Computed values

Within PBE, Ca2BiF7 (calcium bismuth fluoride) in No. 44 (compare: mixture) is found to have a DFT-PBE atomic volume of 13.42 A^3/atom and a PBE formation energy of -3.244 eV/atom.
Li8SnAs (lithium tin arsenide) in No. 166 was studied in PBE, where its volume equals 16.6 A^3/atom.
Experiment gives MnSb2 (Pnnm) an ordered moment of 2.7 μB (for Mn, 4 K, powder neutron diffraction). Within r2SCAN+rVV10, marcasite-type manganese diantimonide is found to have a maximum on-site magnetic moment of 3.49 Bohr magnetons, a magnetic polarization J of 0.00 T, an absolute spin polarisation at the Fermi level of 0.0 % and a ferromagnetic stabilization energy relative to the lowest competing magnetic order of -18 meV per magnetic atom.
the Sr-Ni-Ga compound SrNi2Ga2 in No. 139 was studied in r2SCAN, where its calculated density equals 6.29 g cm⁻³, its atomisation energy per atom equals 3.75 eV/atom and its electronic DOS g(EF) equals 0.68 per eV per atom.